DFT results

formula, space group, case, method, remark, cell volume per atom [A^3/atom], measured
LiSc₈ZnZr₂, I4/mmm, -, r²SCAN+SOC, -, 23, -
CuIr₂Zn, P4mm, -, DFT-PBEsol, doubtful: it relaxed to a cell whose proportions differ from the given one's by over 8%, 13, -
GaInLi₂SeTe₃, P1, at 6 GPa, PET-OMat-S (machine-learned potential), -, 23, -
GaInO₃ II, -, -2.25% uniaxial strain along [11-20], DFT-r2SCAN, -, 11, unstrained GaInO3 (P63/mmc): volume = 11.42 Å³/atom (diffraction)
In4P2AsSb, R3m, -, GFN1-xTB (tight binding), -, 29, -
F₈MgY₂, C2/m, +1.5% uniaxial strain along [010], DFT-PBEsol, -, 13, -
Ba4SiP, P4/mmm, -, DFT-HSE06, -, 40, -
In₇PSb₆, I-4m2, -, DFT-PBEsol, -, 33, -